compound  space group  measured  theory  result
Heusler GaTiFe2  -  -  r2SCAN meta-GGA  maximum on-site magnetic moment 2.56 μB; spontaneous magnetization 0.81 T; Fermi-level spin polarization magnitude 67 %
Si: silicon with 3 N and 1 Si added, in charge state +1, structure cbab7b  -  -  Ours   (PBEsol)  energy relative to the starting structure 3.04 eV
ScF3  Pm-3m, #221  -  r2SCAN meta-GGA  elastic shear modulus 44 GPa; E 115 GPa
Cu3I2Cl  Cc, #9  -  r2SCAN+rVV10  density 5.55 g/cm³; energy relative to competing phases 52 meV per atom; cohesive energy of the solid 3.06 eV per atom
post-perovskite NiNaF3  -  NiNaF3 (phase not stated): saturation moment per atom 0.0118 μB (in a saturating field, 77 K, weak ferromagnetic moment of canted antiferromagnet)  r2SCAN meta-GGA  net spin moment 0.0 μB/atom
HfO2: the (−111) surface of monoclinic HfO2 with 2 Cl, 2 F and 2 H added, structure a672a1  -  -  Ours   (PBEsol)  energy relative to the starting structure -2.91 eV
β-ZrNBr  -  -  HSE06 hybrid DFT  theoretical Eg 2.4 eV
Mg4NdCa2Ge4(110)  Immm, #71  -  r2SCAN meta-GGA  work function Φ 2.2 eV
spinel In2MgS4  -  volume 21.80 Å³/atom (diffraction)  r2SCAN+rVV10  cell volume per atom 22 Å³ per atom
Sn2CsI5  I4/mcm, #140  -  HSE06 hybrid DFT  theoretical minimum direct band gap 2.35 eV
Au2TlP2  Cmcm  -  r2SCAN meta-GGA  formation energy per atom -0.2 eV per atom
ScBiO4  P2/c, #13  -  r2SCAN+rVV10  formation energy per atom -2.2 eV per atom
Ge: germanium with 4 O and 1 Sn added, and 1 Ge removed, structure 93d648  -  -  Ours   (PBEsol)  energy relative to the starting structure -1.56 eV
tris(methylsulfanyl)borane at T = 450 °C  -  -  B3LYP-D3(BJ)  reaction energy on oxide -0.53 eV
W-4Os (ε_glide = −1%, ε_normal = +1%)  -  -  VASP (PBE) with frozen cores  modulus of rigidity 156 GPa; shear elastic constant C′ 163 GPa; Peierls–Nabarro stress 0.315 GPa
Zn4B6O13  I-43m, #217  -  r2SCAN meta-GGA  density 4.27 g/cm³; energy relative to competing phases -39 meV per atom; cohesive energy of the solid 5.78 eV per atom